In the lab, CsIO3 (R3m) shows a band gap of 4.2 eV (powder). Within evGW0@r2SCAN, cesium iodate (CsIO3) (Pmn2_1) is found to have a calculated energy band gap of 5.30 eV.